DFT results

crystal	space group	system	expt.	theory	atomic volume [Å3/atom]
hexagonal NbB2	-	-	-	DFT-PBEsol	9.1
Ti2CN	P4/mmm	-	-	DFT-PBEsol	9.6
fluorite-type PtSn2	-	-	volume 22.25 Å³/atom (diffraction)	DFT-PBEsol	22.4
NbRuRhAl	P4mm	-	-	DFT-PBEsol	14.3
ScAl2N3	I-4m2	-	-	PET-OMat-S (machine-learned potential)	11.9
zinc blende BP	-	+2% [111] uniaxial strain	unstrained BP (F-43m): volume 11.68 Å³/atom (diffraction)	SevenNet-l3i5+D3(BJ) (machine-learned potential)	11.5
IrSn2	Fm-3m	-	volume 21.22 Å³/atom (diffraction)	MACE-MPA-0 (machine-learned potential)	21.8
HgAl2Te4	I-4	-	-	DFT-PBEsol	31.7
HfNbC2	P-3m1	-	-	DFT-r2SCAN	12.5
C11b Ti2Pd	-	(001)-plane biaxial strain: -1.5%	unstrained Ti2Pd (I4/mmm): volume 16.00 Å³/atom (diffraction)	revPBE	16.4
B20 RuSi	-	-	-	PET-OMAD-S (machine-learned potential)	12.9
TaHfC2	P-3m1	-	-	DFT-PBEsol	12.2
zinc blende ZnO	-	(111)-plane biaxial strain: +2%	unstrained ZnO (P63mc): volume 11.90 Å³/atom (298 K, diffraction)	DFT (LDA)	11.7
Sc3PbS4	Pm-3m	-	-	DFT-PBEsol	19.4
rhombohedral KO3Nb	R3m	-	KO3Nb (P4mm): volume 12.98 Å³/atom (diffraction)	PET-OMAD-S (machine-learned potential)	12.9
GaN	-	(0001)-plane biaxial strain: -1%	unstrained GaN (P63mc): volume 11.52 Å³/atom (diffraction)	SevenNet-0 (machine-learned potential)	11.6
Zn2HgSSe2	I-4m2	-	-	PET-OMat-S (machine-learned potential)	24.6
rock salt HfN	-	at 3 GPa	HfN (Fm-3m) at ambient pressure: volume 11.53 Å³/atom (diffraction)	DFT-PBEsol	11.2
rock-salt SrO	Fm-3m	+1% biaxial strain in the (111) plane	unstrained SrO (Fm-3m): volume 17.19 Å³/atom (298 K, diffraction)	PET-MAD-S 1.6+D3(BJ) (machine-learned potential)	17.2
AlB2-type TaB2	P6/mmm	-	volume 8.81 Å³/atom (diffraction)	DFT-PBE	9.2
galena (PbS)	-	(001)-plane biaxial strain: +2.4%	unstrained PbS (Fm-3m): volume 25.91 Å³/atom (150 K, diffraction)	DFT-PBEsol	26.8
cubic KTaO3	-	(001)-plane biaxial strain: +1%	unstrained KTaO3 (Pm-3m): volume 12.69 Å³/atom (298 K, diffraction)	DFT-r2SCAN	13.0
ordered Ta0.5Nb0.5	Pm-3m	-	-	DFT-PBEsol	17.6
CaCu5	P6/mmm	-	-	DFT-PBEsol	14.5